Calculations on monoclinic titanium vanadium oxide (TiVO4) (space group Cm, no. 8) with r2SCAN meta-GGA yield a largest atomic magnetic moment of 0.99 μB, a net magnetization of 0.17 T, an absolute DOS spin polarization at E_F of 100 % and an energetic preference for ferromagnetism over the lowest-lying alternative ordering of 16 meV per magnetic atom. Calculations on tetragonal magnesium manganese phosphide (MgMn2P2) (space group P-4m2, no. 115) with r²SCAN+rVV10 yield a largest atomic magnetic moment of 3.74 μB, a net magnetization of 0.00 T and an energetic preference for ferromagnetism over the lowest-lying alternative ordering of -540 meV per magnetic atom. Calculations on monoclinic thallium manganese selenide (Tl2Mn3Se4) (space group Cm, no. 8) with r²SCAN+rVV10 yield a largest atomic magnetic moment of 4.12 μB, a net magnetization of 0.00 T and an energetic preference for ferromagnetism over the lowest-lying alternative ordering of -277 meV per magnetic atom. Calculations on tetragonal technetium nitride (Tc4N3) (space group I4/mmm, no. 139) with r2SCAN meta-GGA yield a largest atomic magnetic moment of 0.73 μB, a net magnetization of 0.00 T, an absolute DOS spin polarization at E_F of 0.0 % and an energetic preference for ferromagnetism over the lowest-lying alternative ordering of -26 meV per magnetic atom. Calculations on Li3OsO4 (space group C2/c) with r2SCAN meta-GGA yield a largest atomic magnetic moment of 1.22 μB, a net magnetization of 0.00 T and an energetic preference for ferromagnetism over the lowest-lying alternative ordering of -36 meV per magnetic atom. Calculations on hexagonal vanadium manganese arsenide (VMnAs) (space group P-62m, no. 189) with DFT-LDA (remark: the magnetic order is undecided) yield a largest atomic magnetic moment of 1.09 μB, a net magnetization of 0.01 T, an absolute DOS spin polarization at E_F of 4 % and an energetic preference for ferromagnetism over the lowest-lying alternative ordering of -3 meV per magnetic atom. Calculations on Cs5Co2O7 (space group P21/c) with r²SCAN+U yield a largest atomic magnetic moment of 2.67 μB, a net magnetization of 0.00 T, an absolute DOS spin polarization at E_F of 0.0 % and an energetic preference for ferromagnetism over the lowest-lying alternative ordering of -105 meV per magnetic atom. Calculations on Pb6Mn6O19 (space group R-3m) with r²SCAN+U yield a largest atomic magnetic moment of 2.57 μB, a net magnetization of 0.47 T, an absolute DOS spin polarization at E_F of 100 % and an energetic preference for ferromagnetism over the lowest-lying alternative ordering of 23.8 meV per magnetic atom. With r²SCAN+U, we obtain for rhombohedral nickel trifluoride (NiF3) (space group R-3, no. 148) a largest atomic magnetic moment of 1.68 μB and a net magnetization of 0.27 T. With r2SCAN meta-GGA, we obtain for tetragonal Mn2Pt5Zn intermetallic (space group P4/mmm, no. 123) a largest atomic magnetic moment of 3.97 μB, a net magnetization of 0.00 T, an absolute DOS spin polarization at E_F of 0.0 % and an energetic preference for ferromagnetism over the lowest-lying alternative ordering of -220 meV per magnetic atom. Calculations on monoclinic sodium manganese oxide (NaMn4O8) (space group C2/m, no. 12) with r2SCAN meta-GGA (remark: the magnetic order is undecided) yield a largest atomic magnetic moment of 3.19 μB, a net magnetization of 0.36 T and an energetic preference for ferromagnetism over the lowest-lying alternative ordering of -36.2 meV per magnetic atom. Calculations on orthorhombic rubidium copper manganese telluride (RbCuMn3Te4) (space group Imm2, no. 44) with r²SCAN+rVV10 (remark: the magnetic order is undecided) yield a largest atomic magnetic moment of 4.26 μB, a net magnetization of 0.00 T, an absolute DOS spin polarization at E_F of 0.0 % and an energetic preference for ferromagnetism over the lowest-lying alternative ordering of -194 meV per magnetic atom. Calculations on trigonal gallium chromium selenide (GaCrSe3) (space group P-3m1, no. 164) with r²SCAN+rVV10 (remark: the magnetic order is undecided) yield a largest atomic magnetic moment of 2.95 μB, a net magnetization of 0.31 T and an energetic preference for ferromagnetism over the lowest-lying alternative ordering of 0.0 meV per magnetic atom. Calculations on hexagonal GdPtPb intermetallic (space group P-62m, no. 189) with r2SCAN meta-GGA yield a largest atomic magnetic moment of 7.09 μB, a net magnetization of 0.00 T, an absolute DOS spin polarization at E_F of 0.0 % and an energetic preference for ferromagnetism over the lowest-lying alternative ordering of -1 meV per magnetic atom. Calculations on trigonal silver vanadium fluoride (Ag3V2F14) (space group P3, no. 143) with r²SCAN+U (remark: the magnetic order is undecided) yield a largest atomic magnetic moment of 0.34 μB, a net magnetization of 0.04 T and an energetic preference for ferromagnetism over the lowest-lying alternative ordering of 0.0 meV per magnetic atom. With r²SCAN+rVV10, we obtain for monoclinic InTaS3I (space group P2_1, no. 4) (remark: the magnetic order is undecided) a largest atomic magnetic moment of 0.31 μB, a net magnetization of 0.05 T and an absolute DOS spin polarization at E_F of 55 %. Calculations on orthorhombic EuRh4BH2 (space group Cmmm, no. 65) with r2SCAN meta-GGA yield a largest atomic magnetic moment of 6.45 μB, a net magnetization of 0.62 T and an absolute DOS spin polarization at E_F of 43 %. Calculations on cubic cesium sodium molybdenum fluoride (Cs2NaMoF6) (space group Fm-3m, no. 225) with DFT (PBEsol) yield a largest atomic magnetic moment of 1.64 μB, a net magnetization of 0.00 T and an energetic preference for ferromagnetism over the lowest-lying alternative ordering of -1 meV per magnetic atom. With r²SCAN+U, we obtain for hexagonal cesium vanadium fluoride (CsVF3) (space group P6_3/mmc, no. 194) a largest atomic magnetic moment of 2.26 μB, a net magnetization of 0.00 T and an energetic preference for ferromagnetism over the lowest-lying alternative ordering of -53.5 meV per magnetic atom. With r²SCAN+U, we obtain for Y3Mn2As2F7 (space group Immm) a largest atomic magnetic moment of 4.20 μB, a net magnetization of 0.00 T and an energetic preference for ferromagnetism over the lowest-lying alternative ordering of -332 meV per magnetic atom. With r²SCAN+rVV10, we obtain for tetragonal thallium gadolinium telluride (Tl4GdTe3) (space group I4/mcm, no. 140) (remark: the magnetic order is undecided) a largest atomic magnetic moment of 7.17 μB, a net magnetization of 0.35 T, an absolute DOS spin polarization at E_F of 16 % and an energetic preference for ferromagnetism over the lowest-lying alternative ordering of 4 meV per magnetic atom. Calculations on orthorhombic iron cobalt arsenide (FeCoAs) (space group Pnma, no. 62) with DFT (PBE) yield a largest atomic magnetic moment of 1.98 μB, a net magnetization of 0.67 T, an absolute DOS spin polarization at E_F of 42 % and an energetic preference for ferromagnetism over the lowest-lying alternative ordering of 65.6 meV per magnetic atom. With r²SCAN+U, we obtain for trigonal strontium manganese rhenium oxide (Sr10Mn7Re8O44) (space group P-3, no. 147) (remark: the magnetic order is undecided) a largest atomic magnetic moment of 4.16 μB, a net magnetization of 0.16 T and an absolute DOS spin polarization at E_F of 100 %. Calculations on monoclinic francium manganese fluoride (Fr2MnF5) (space group C2, no. 5) with r²SCAN+U+rVV10 (remark: the magnetic order is undecided) yield a largest atomic magnetic moment of 3.27 μB, a net magnetization of 0.30 T and an energetic preference for ferromagnetism over the lowest-lying alternative ordering of 0.0 meV per magnetic atom. Calculations on triclinic chromium(II,III) fluoride (Cr2F5) (space group P-1, no. 2) with r²SCAN+U yield a largest atomic magnetic moment of 2.91 μB, a net magnetization of 0.00 T and an energetic preference for ferromagnetism over the lowest-lying alternative ordering of -74.1 meV per magnetic atom. Measurements on Cr2F5 (C2/c) find an ordered moment of 3.59 μB (for Cr, the larger of two sites', assigned to Cr²⁺, at 2 K, by neutron diffraction, on a powder). With r²SCAN+rVV10, we obtain for orthorhombic cesium chromium trichloride (CsCrCl3) (space group C222_1, no. 20) a largest atomic magnetic moment of 3.43 μB, a net magnetization of 0.00 T and an energetic preference for ferromagnetism over the lowest-lying alternative ordering of -19.4 meV per magnetic atom. Experiment gives CsCrCl3 (phase not stated) an ordered moment of 3.2 μB (for Cr, neutron diffraction). Calculations on orthorhombic CsKMn3Al2O9 (space group Cmcm, no. 63) with r²SCAN+U (remark: the magnetic order is undecided) yield a largest atomic magnetic moment of 3.32 μB, a net magnetization of 0.00 T and an energetic preference for ferromagnetism over the lowest-lying alternative ordering of -10.8 meV per magnetic atom. With r2SCAN meta-GGA, we obtain for L12 TaCo3 a largest atomic magnetic moment of 0.84 μB, a net magnetization of 0.45 T, an absolute DOS spin polarization at E_F of 92 % and an energetic preference for ferromagnetism over the lowest-lying alternative ordering of 25 meV per magnetic atom. With r2SCAN meta-GGA, we obtain for Tl2CrVCl6 (space group C2) a largest atomic magnetic moment of 3.35 μB, a net magnetization of 0.00 T and an energetic preference for ferromagnetism over the lowest-lying alternative ordering of -88 meV per magnetic atom. Calculations on FeTi2O5 (space group Cc) with r²SCAN+U yield a largest atomic magnetic moment of 3.40 μB, a net magnetization of 0.00 T and an energetic preference for ferromagnetism over the lowest-lying alternative ordering of -16 meV per magnetic atom. With r2SCAN meta-GGA, we obtain for monoclinic potassium manganese oxide (KMn3O6) (space group P2_1/m, no. 11) a largest atomic magnetic moment of 3.18 μB, a net magnetization of 0.00 T and an energetic preference for ferromagnetism over the lowest-lying alternative ordering of -44 meV per magnetic atom. With r2SCAN meta-GGA, we obtain for tetragonal Lu5IrTl2 intermetallic (space group I4/mcm, no. 140) (remark: the magnetic order is undecided) a largest atomic magnetic moment of 0.09 μB, a net magnetization of 0.07 T, an absolute DOS spin polarization at E_F of 5 % and an energetic preference for ferromagnetism over the lowest-lying alternative ordering of 2.2 meV per magnetic atom.